DFT results

Compound & Symmetry & Case & expt. & Functional & Remark & Result \\
\hline
orthorhombic Ag$_2$Cu$_2$In$_3$Sn & Pmm2 & - & - & PBEsol & - & calculated bandgap 0.00 eV \\
FeCoGe2 & P21 & - & - & PBEsol & - & formation energy per atom -0.25 eV per atom \\
trigonal GaAl$_5$P$_3$As$_3$ & P3m1 & P = 2 GPa & - & GFN1-xTB (tight binding) & - & volume per atom 21.1 Å^3/atom \\
trigonal HfZr$_2$TaN$_4$ & P3m1 & - & - & LDA & doubtful: it includes the strain energy of another functional's geometry & formation energy per atom -1.99 eV per atom \\
VNbCSi & R3m & - & - & PET-MAD-S 1.6 (machine-learned potential) & - & B$_0$ 194 GPa \\
rhombohedral ordered Al$_{0.75}$In$_{0.25}$N & R-3m & P = 20 GPa & - & PBE & - & calculated minimum vertical band gap 3.768 eV \\
8H-SiC & P6$_3$mc & (10-10) biaxial strain, ε = +3% & unstrained SiC (8-layer polytype, P63mc): volume = 10.34 Å³/atom (diffraction) & GFN1-xTB (tight binding) & - & volume per atom 11.8 Å^3/atom \\
Ca3Zn2O5 & R-3m & - & - & MACE-MPA-0 (machine-learned potential) & - & elastic stiffness coefficient c$_{44}$ 48.81 GPa \\
orthorhombic HgBe$_3$S$_2$Se$_2$ & Pmm2 & (010) biaxial strain, ε = -1% & - & PBEsol+D3(BJ) & - & calculated bandgap 1.37 eV \\
trigonal GeSi$_5$ & P3m1 & +1% strain applied along the [0001] axis & - & PBE & - & a 3.892 Å; lattice constant c 19.25 Å; ρ 2.801 g/cm3; average nearest-neighbor distance 2.383 Å; min. Si–1NN distance 2.375 Å; longest Si bond length in the first coordination shell 2.439 Å \\
monoclinic ordered PdGe$_{0.25}$Si$_{0.75}$ & Pm & +2% strain applied along the [100] axis & - & PBE & - & mean density of states in a window of roughly ±0.2 eV centred on E$_F$ 0.266 states/eV per atom; E(ε) − E(0) 1.610 meV atom⁻¹; axial stress under uniaxial loading (tensile positive) 1.827 GPa \\
orthorhombic WSnS$_4$ & Pmma & uniaxially strained by +1% along [010], zero transverse strain & - & PBE+D3(BJ) & - & calculated bandgap 0.00 eV \\